DFT results

Formula & Space group & Case & Theory & Atomic volume [Å³ per atom] & experimental value \\
\hline
rocksalt calcium selenide & - & +1.5% uniaxial strain parallel to [111] & PET-OMat-S (machine-learned potential) & 27 & - \\
CdAlAsSe & R3m & - & r2SCAN & 25 & - \\
ScSb2Se3SBr & Cm & - & r2SCAN & 27 & - \\
BaSi2 & P6/mmm & - & LDA & 24 & volume 26.87 Å³/atom (diffraction) \\
Li2H6PtO6 & P-3 & -1.5% isotropic strain within the (0001) plane & r²SCAN+D3(BJ) & 7 & - \\
SrMgAu2Ge2 & P-3m1 & - & PET-OMAD-S (machine-learned potential) & 21 & - \\
Mg6ZrO8 & Fm-3m & - & PBEsol & 11 & - \\
MgZn2Hg3S5Se & Cm & - & PBEsol & 23 & - \\
Ga3GeCN3 & Pm & - & PET-OMat-S (machine-learned potential) & 12 & - \\
orthorhombic NiGe & Pnma & +3% uniaxial strain along [010] & r²SCAN+rVV10 & 13 & unstrained NiGe (Pnma): volume 13.40 Å³/atom (diffraction) \\
Sc2ZrPt3 & Immm & - & PBEsol & 18 & - \\
YZrAs & P4/nmm & - & optB86b-vdW & 22 & - \\